DFT results

Q: What does PBEsol give for Na₂Ag₃Cl₅ (C2/m, monoclinic)?
A: The a-axis lattice constant is 12.90 Å, the cell length b is 3.925 Å, the cell length c is 9.408 Å, the density ρ is 4.359 g/cc, the mean distance to the closest neighbouring atom is 2.730 Å and the conventional-cell β is 119.0 deg.

Task: estimate the mBJ result for MgCd2ZnO4 (Pm).
Answer: theoretical widest band gap in the vicinity of the Fermi level 2.271 eV and theoretical gap between the highest occupied and lowest unoccupied levels 2.271 eV

Q: What does PBE0@PBE give for the Mg₆SeTe₅(101̄0) surface (P3̄m1, trigonal) (d_slab = 7.1 Å)?
A: The theoretical direct band gap is 2.366 eV.

Task: estimate the PBE+D3(BJ) result for ordered InP₀.₈As₀.₂ (Imm2, orthorhombic).
Answer: theoretical energy band gap 0.19 eV

Task: estimate the LDA result for a 2D slab of MoSeTe (P3̄m1, trigonal) (1 layer thick).
Answer: hole eff. mass (directional harmonic avg.) 0.811 m_0

Q: What does r²SCAN give for neutral V_{S} (site 2 of 2) in Mg₂SnS₃ (Immm, orthorhombic) (30-atom simulation cell, with respect to the elemental phases)?
A: The defect formation enthalpy ΔHf is 3.39 eV.

Task: estimate the HSE06@PBE result for neutral Cᵢ in novgorodovaite (CaCH₂O₃Cl) (periodic cell with 32 atoms).
Answer: theoretical widest band gap in the vicinity of the Fermi level 3.211 eV and theoretical gap between the highest occupied and lowest unoccupied levels 3.211 eV

Q: What does PBE give for the NbPt₂(001) surface (Immm, orthorhombic) (d_slab = 16.9 Å)?
A: The density of electronic states g(E) within roughly 0.2 eV on either side of the Fermi level is 0.770 states/eV per atom.

Task: estimate the PET-OMat-S (machine-learned potential) result for IrPd₂ (Cmmm, orthorhombic).
Answer: incompressibility 204 GPa

Q: What does PBEsol give for rock salt MgO?
A: The a-axis lattice constant is 4.214 Å, the density ρ is 3.577 g/cc, the mean distance to the closest neighbouring atom is 2.107 Å and the shortest interatomic distance is 2.107 Å.
Measurements on it find a = 4.211 Å (fcc, 298 K) and a density of 3.581 g/cm³.

Q: What does r²SCAN give for the (10-10) surface of wurtzite AlP (P63mc) (16.7 Å film)?
A: The mean distance to the closest neighbouring atom is 2.339 Å, the height difference between the highest and lowest nuclei in the film is 14.87 Å and the shortest interatomic distance is 2.244 Å.

Q: What does PET-OMAD-S (machine-learned potential) give for the ordered Si₀.₇₅Ge₀.₂₅(010) surface (Cc, monoclinic) (hydrogen-terminated film, 10.1 Å thick)?
A: The E_surf with the bulk solid and H₂ molecules as reference states is 0.161 J/m^2.

Q: What does PBEsol give for MgV₂O₆ (C2/m, monoclinic) (remark: doubtful: it includes the strain energy of another functional's geometry)?
A: The formation energy is -2.43 eV/atom.
Experimentally, it has a formation enthalpy of -2200 kJ/mol (298 K, Kubaschewski's thermochemical tables).

Task: estimate the PBE result for Ga₄GeS₈ (C2/m, monoclinic) (remark: doubtful).
Answer: V/N 23.5 Å³ per atom

Task: estimate the PBEsol result for the wurtzite ZnS(112̄0) surface (d_slab = 11.3 Å).
Answer: γ_surf 0.47 J/m^2

Task: estimate the PET-MAD-S 1.6 (machine-learned potential) result for the matlockite PbFCl(100) surface (d_slab = 6.1 Å).
Answer: γ_surf 0.42 J/m^2

Q: What does PBEsol give for the Nb₂O₅(010) surface (Pmmn, orthorhombic) (d_slab = 6.4 Å)?
A: The ionization energy is 5.81 eV.
Experiment gives Nb2O5 (phase not stated) an ionisation energy of 7.79 eV.

Task: estimate the LDA result for the VCo₃(100) surface (I4/mmm, tetragonal) (d_slab = 5.2 Å) (remark: doubtful).
Answer: E_vac − EF 4.46 eV

Q: What does WC give for a 2D slab of HAlO₂?
A: The theoretical widest band gap in the vicinity of the Fermi level is 4.861 eV and the theoretical gap between the highest occupied and lowest unoccupied levels is 4.861 eV.

Task: estimate the r²SCAN result for Cs3P2Br7Cl2 (Cm).
Answer: hole eff. mass (directional harmonic avg.) 1.159 m_0 and mixing enthalpy with respect to P3̄m1 Cs₃P₂Cl₉ and P3̄m1 Cs₃P₂Br₉ 1.871 meV/atom

Task: estimate the PBE result for neutral Oᵢ in LuTiSi (P4/nmm, tetragonal) (periodic cell with 24 atoms).
Answer: density of electronic states g(E) within roughly 0.4 eV on either side of the Fermi level 0.808 states/eV per atom

Q: What does GFN1-xTB (tight binding) give for WHfMo2S5Se3 (Pm) (remark: doubtful: it relaxed to a cell whose proportions differ from the given one's by over 8%)?
A: The V/N is 19.3 Å³ per atom.

Q: What does PBE give for the Hg₂P₃Cl(001) surface (C2/c, monoclinic) (d_slab = 11.2 Å)?
A: The E_vac − E_CBM is 4.76 eV.

Q: What does optB88-vdW give for Zn_{Li} in LiAgF₂ (I4̄2d, tetragonal) (1 in every 8 substituted) (remark: doubtful: it includes the strain energy of another functional's geometry)?
A: The substitutional energy is 2.51 eV.

Task: estimate the PET-OMat-S (machine-learned potential) result for LaNiSi (I4₁md, tetragonal).
Answer: formation energy -0.72 eV/atom

Task: estimate the PBEsol result for a 2D slab of ordered In₀.₅Ga₀.₅Se.
Answer: mean distance to the closest neighbouring atom 2.491 Å, out-of-plane distance between the outermost atoms 5.115 Å, a-axis lattice constant 3.853 Å, cell length b 6.700 Å, average distance between In and its 4 nearest neighbours 2.632 Å and average distance between Ga and its 4 nearest neighbours 2.498 Å

Q: What does PBEsol give for the Au₂SnTe₃(100) surface (Imm2, orthorhombic) (d_slab = 6.8 Å)?
A: The density of electronic states g(E) within roughly 0.2 eV on either side of the Fermi level is 0.331 states/eV per atom.

Task: estimate the LDA result for the Pt2Mo-type VNi₂(100) surface (Immm, orthorhombic) (d_slab = 3.7 Å) (remark: doubtful: it includes the strain energy of another functional's geometry).
Answer: γ_surf 3.21 J/m^2

Q: What does r²SCAN give for the (11-20) surface of Ga3AlP2As2 (R3m) (5.9 Å film)?
A: The E_vac − E_CBM is 4.98 eV.

Q: What does r²SCAN give for neutral Sbᵢ in GeSb₂Se₄ (R3̄m, rhombohedral) (28-atom simulation cell, with respect to the elemental phases) (remark: doubtful: it includes the strain energy of another functional's geometry)?
A: The defect formation enthalpy ΔHf is 2.20 eV.

Task: estimate the RPBE+U result for the Zn₃SSe₂(101̄0) surface (P6₃mc, hexagonal) (d_slab = 10.3 Å).
Answer: ionization energy 5.81 eV

Task: estimate the PBE result for the cuprite Cu₂O(111) surface (d_slab = 12.5 Å).
Answer: ionization energy 4.78 eV
Measurements on it find an ionisation energy of 5.54 eV (cuprite, simple cubic, (111) face, 300 K, photoemission with 6 eV laser light).